{"formula": "Sc-Hf-Zr compound Sc2HfZr6", "sg": "C2/m", "xc": "r2SCAN", "bulk modulus [GPa]": 85}
{"formula": "chalcopyrite MgSnAs2", "sg": "I-42d", "xc": "GW (G0W0@r2SCAN)", "calculated least direct gap [eV]": 1.49, "quasiparticle weight at valence top": 0.76, "quasiparticle weight at conduction bottom": 0.78, "calculated band gap with spin-orbit coupling [eV]": 1.42, "calculated least direct gap with spin-orbit coupling [eV]": 1.42}
{"formula": "AgMoO2(AsO4)", "sg": "P2_12_12_1", "xc": "r2SCAN", "field gradient Vzz (Ag) [×10²¹ V/m²]": -5.93, "field gradient's asymmetry (Ag)": 0.40, "field gradient Vzz (Mo) [×10²¹ V/m²]": -7.47, "field gradient's asymmetry (Mo)": 0.70, "quadrupole coupling size (Mo) [MHz]": 3.98, "highest NQR line (Mo) [MHz]": 1.10}
{"formula": "Mg-Hf compound MgHf", "sg": "R-3m", "xc": "r2SCAN", "mean Bader charge (Mg) [e]": 0.58, "mean Bader charge (Hf) [e]": -0.58}
{"formula": "scandium cobalt antimonide (Sc6CoSb2)", "sg": "P-62m", "xc": "r2SCAN", "electrons per atom (filled shells, Sc 3d)": 1.9, "band centre from the Fermi level (filled shells, Sc 3d) [eV]": -1.55, "electrons per atom (filled shells, Co 3d)": 7.9, "band centre from the Fermi level (filled shells, Co 3d) [eV]": -1.91, "electrons per atom (filled shells, Sb 5s)": 1.6, "band centre from the Fermi level (filled shells, Sb 5s) [eV]": -10.07}
{"formula": "lanthanum aluminum antimonide (La2AlSb4)", "sg": "P-4m2", "xc": "r2SCAN+rVV10", "remark": "metallic, and in good metals electrons carry most of the heat", "bulk over shear modulus": 1.74, "longitudinal sound speed [km/s]": 4.06, "transverse sound speed [km/s]": 2.31, "mean sound speed [km/s]": 2.57, "Debye temperature [K]": 248, "minimum lattice thermal conductivity [W/(m K)]": 0.51}
{"formula": "Ag-Au compound AgAu3", "sg": "P6_3/mmc", "xc": "r2SCAN", "nearest neighbours (Au–Au) [Å]": 2.88, "nearest neighbours (Ag–Au) [Å]": 2.89}
{"formula": "strontium lutetium protactinium oxide (Sr2LuPaO6)", "sg": "P2_1/c", "xc": "r2SCAN shifted to the HSE06 gap", "refractive index at 589 nm (at 46° from c)": 1.92, "refractive index at 589 nm (along b)": 1.93, "refractive index at 589 nm (at 11° from a)": 1.94}
{"formula": "Ce-Pt-Zn compound CePt2Zn", "sg": "P6_3/mmc", "xc": "r2SCAN", "electrons per atom (filled shells, Ce 5d)": 2.4, "band centre from the Fermi level (filled shells, Ce 5d) [eV]": -2.90, "electrons per atom (filled shells, Ce 4f)": 1.1, "band centre from the Fermi level (filled shells, Ce 4f) [eV]": -0.64, "electrons per atom (filled shells, Pt 5d)": 9.1, "band centre from the Fermi level (filled shells, Pt 5d) [eV]": -3.22}
{"formula": "sodium palladium gallium oxide (NaPdGaO4)", "sg": "Imma", "xc": "r2SCAN", "calculated band gap [eV]": 1.4}
{"formula": "Cs3K2TcO6", "sg": "C2/m", "xc": "r2SCAN", "nearest neighbours (Tc–O) [Å]": 1.90, "nearest neighbours (K–O) [Å]": 2.72, "nearest neighbours (Cs–O) [Å]": 2.84}
{"formula": "blödite-type Na2Zn(SO4)2·4H2O", "xc": "r2SCAN shifted to the HSE06 gap", "onset of direct absorption at 1 per μm [eV]": 7.97, "calculated onset above band gap [eV]": 1.05, "onset of direct absorption at 10 per μm [eV]": 8.90, "direct absorption at 589 nm [per μm]": 0.00, "efficiency of an ideal solar cell 0.5 μm thick by direct absorption [%]": 0.0}
{"formula": "Ti-V-Mo-Co compound TiVMoCo", "sg": "F-43m", "xc": "r2SCAN", "unscreened plasma energy of free electrons [eV]": 3.22, "lowest plasmon [eV]": 10.57, "plasmonic quality −ε1/ε2 at 633 nm": 0.00, "sunlight absorbed by an opaque piece [%]": 35, "daylight through a 10 nm film [%]": 9, "mean interband ε2 from 800 to 2500 nm": 58}
{"formula": "TiPt2Cu", "sg": "Pmmn", "xc": "r2SCAN", "unscreened plasma energy of free electrons [eV]": 4.68, "least unscreened plasma energy over polarisations [eV]": 3.34, "lowest plasmon [eV]": 23.77, "sunlight absorbed by an opaque piece [%]": 41, "daylight through a 10 nm film [%]": 15, "width of hyperbolic range [eV]": 0.00}
{"formula": "thallium neodymium silver sulfide (TlNdAg2S3)", "sg": "Pnma", "xc": "r2SCAN", "volume [Å³ per atom]": 24, "experimental value": "volume 23.43 Å³/atom (296 K, diffraction)"}
{"formula": "Zr5C4N", "sg": "Immm", "xc": "r2SCAN", "interband ε2 (3 eV)": 10, "interband ε2 (5 eV)": 11}
{"formula": "Ba-Mg-Au-Sn compound BaMg2Au2Sn2", "sg": "R-3m", "xc": "r2SCAN", "formation energy [eV per atom]": -0.6}
{"formula": "manganese platinum gold antimonide (Mn2PtAuSb2)", "sg": "R3m", "xc": "r2SCAN", "magnetisation [T]": 0.84, "spin polarisation at Fermi level [%]": 70}
{"formula": "C8H22MnSi2", "sg": "P-1", "xc": "r2SCAN+rVV10", "elastic constant (C44) [GPa]": 6.2, "elastic constant (C55) [GPa]": 6.6, "elastic constant (C66) [GPa]": 4.6, "elastic constant (C14) [GPa]": 0.7, "elastic constant (C15) [GPa]": -0.5, "elastic constant (C16) [GPa]": -0.2}
{"formula": "Fe3Al2Ge", "sg": "P63/mmc", "xc": "r2SCAN", "electrons per atom (filled shells, Ge 4p)": 3.0, "band centre from the Fermi level (filled shells, Ge 4p) [eV]": -4.59}
{"formula": "Y3GeO2", "sg": "Immm", "xc": "r2SCAN", "colour CIELAB (L*)": 63, "colour CIELAB (a*)": 3, "colour CIELAB (b*)": -1, "colour CIELAB (C*)": 3}
{"formula": "C8H18Cl4N2O4Pt", "sg": "P21/c", "xc": "r2SCAN+rVV10", "mean Bader charge (N) [e]": -1.08, "mean Bader charge (H) [e]": 0.24, "mean Bader charge (Pt) [e]": 0.57, "mean Bader charge (C) [e]": 0.55, "mean Bader charge (O) [e]": -1.24, "mean Bader charge (Cl) [e]": -0.54}
{"formula": "K2Li2ThS4", "sg": "C2/m", "xc": "r2SCAN", "formation energy [eV per atom]": -1.8}
{"formula": "barium lead manganese bromide (BaPb2MnBr8)", "sg": "P2/m", "xc": "r2SCAN+U+rVV10", "band centre from the valence band top (filled shells, Mn 3d) [eV]": -3.34, "electrons per atom (filled shells, Br 4p)": 5.6, "band centre from the valence band top (filled shells, Br 4p) [eV]": -1.75}